Computed values

| formula | space group | case | method | remark | result | experiment |
|---|---|---|---|---|---|---|
| GdAuSc2O4 | P4/mmm | - | GGA-PBE | - | formation enthalpy -2.8 eV/atom | - |
| MnO2 | I4/m | - | DFT (HSE06) | - | HSE06 starting-point band gap for G0W0 3.04 eV | - |
| CsNaH2 | Cmcm | - | r²SCAN | - | cell volume per atom 24 Å3/atom | - |
| EuAg4Sb2 | R-3m | - | r²SCAN | - | density ρ 8.62 g/cc; energy above the lowest-energy combination of other phases 4 meV/atom; cohesion energy 3.05 eV/atom; D(E_F) 0.24 per eV per atom | - |
| Au1 Ba2 O6 U1 | I4/m | - | r²SCAN | - | largest site-resolved magnetic moment 0.42 μ_B; saturation magnetization 0.00 T; energy gain of the FM state over the most stable alternative spin configuration -18 meV per magnetic atom | - |
| zincblende BeSe | - | - | r²SCAN | - | high-frequency dielectric constant ε_∞ 5.58 | electronic permittivity = 6.1 |
| Bi3 Nb2 Zr3 | P6_3/mcm | - | r²SCAN | - | net spin moment 0.0 μB/atom | - |
| As2 Li4 Mg1 | R3m | - | r²SCAN | - | formation enthalpy -0.8 eV/atom | - |
| NaSmO2 | C2/c | - | HSE | 4f moments left out | net spin moment 0.0 μB/atom | - |
| Cl3 Cs1 Sc1 | P6_3/mmc | - | r²SCAN | - | transport spin polarization for the optimal current direction 0.0 %; maximal altermagnetic spin-splitting energy 0.00 eV; average altermagnetic (AM) splitting of opposite-spin bands 0.000 eV; E(lowest non-altermagnetic order) − E(lowest altermagnetic order) -0.2 meV per magnetic atom | - |
| Hf2 Lu1 O8 Ta1 | C2 | - | r²SCAN | - | density ρ 10.05 g/cc; cohesion energy 7.60 eV/atom | - |
| Co1 P1 Se1 | P2_13 | - | r²SCAN | - | bulk modulus K 144 GPa | - |
| B2 Cd5 Ti2 Zn2 | P-6m2 | - | r²SCAN | - | bulk modulus K 88 GPa | - |
| Ca1 Pt1 Sb1 | Pnma | - | HSE | - | calculated energy gap 0.0 eV | - |
| Br2 H1 Y1 | P6_3/mmc | - | GGA-PBE | - | formation enthalpy -1.5 eV/atom | - |
| Mg1 O8 Sc4 Yb1 | F-43m | - | GGA-PBE | - | formation enthalpy -3.3 eV/atom | - |
| B3 C2 Nb4 | Cmcm | - | GGA-PBE | - | rigidity modulus 198.9 GPa; elastic modulus 484 GPa | - |
| Co3 Mn5 O12 | R3 | - | r2SCAN+U | - | density ρ 5.41 g/cc; energy above the lowest-energy combination of other phases 9 meV/atom | - |
| Ca3CrN3 | R-3 | - | r²SCAN | - | calculated energy gap 0.0 eV | - |
| YIrGa | Pnma | - | GGA-PBE | - | net spin moment 0.0 μB/atom | - |
| B4 Fe2 Mn6 Nb3 | Immm | - | r²SCAN | - | density ρ 6.94 g/cc; cohesion energy 5.21 eV/atom; D(E_F) 0.457 per eV per atom | - |
| Cs1 Te6 Th2 | Amm2 | - | HSE | - | density ρ 6.52 g/cc | - |
| NdScO3 | Pnma | - | HSE | 4f levels left out | calculated energy gap 6.2 eV | NdScO3 (Pnma): band gap = 5.52 eV (film, ellipsometry) |
| F4 Pd1 | I4_1md | - | r²SCAN | - | density ρ 4.80 g/cc; cohesion energy 2.89 eV/atom | - |
| Ni5 Si2 Te8 | R-3m | - | r2SCAN+rVV10 | - | net spin moment 0.0 μB/atom | - |
| Mg2 Na1 Pt1 | Fm-3m | - | r²SCAN | - | rigidity modulus 27 GPa; elastic modulus 71 GPa | - |
| Fe5 Li4 O20 Rb10 | Cmc2_1 | - | r2SCAN+U | - | cell volume per atom 17 Å3/atom | - |
| O4 Os1 Rh1 | Cmmm | - | r²SCAN | - | formation enthalpy -1.1 eV/atom | - |
| Li1 Na1 Rb2 Te2 | P4/nmm | - | r2SCAN+rVV10 | - | net spin moment 0.0 μB/atom | - |
| Br2 Ge1 H2 | P-1 | - | r2SCAN+D4 | - | calculated smallest direct gap 3.54 eV | - |
| OsBe2 | Fd-3m | compare: mixture | BEEF-vdW against the same mixture | - | BEEF-vdW energy relative to the mixture of competing phases 15 meV/atom | - |
| K3VOS3 | Cmc21 | - | GGA-PBE | - | cell volume per atom 29 Å3/atom | - |